Calculated properties

When Nb<sub>4</sub>Ga<sub>3</sub>Al (space group Pmm2) is calculated with DFT-PBEsol, the DOS within ~0.2 eV of E<sub>F</sub> is 0.275 states/eV per atom, the Hill shear modulus is 80.51 GPa, the polycrystalline Young's modulus (Hill) is 208.0 GPa, the Poisson's ratio (Voigt–Reuss–Hill average) is 0.292, the longitudinal sound velocity v<sub>l</sub> (polycrystalline) is 5.937 km/s and the transverse acoustic velocity v<sub>T</sub> in polycrystalline form is 3.220 km/s. When LiNb3O8 (space group P21/c) is calculated with DFT-HSE06, the calculated E<sub>gap</sub> is 4.6 eV. In experiments on LiNb3O8 (P21/c), the band gap is 3.89 eV (powder, optical absorption edge).